Computed values

trigonal Se [P3₂21] was studied in HSE06, where its calculated minimum direct energy gap equals 1.809 eV. Experiment gives it a smallest direct gap of 1.95 eV (at an unstated temperature).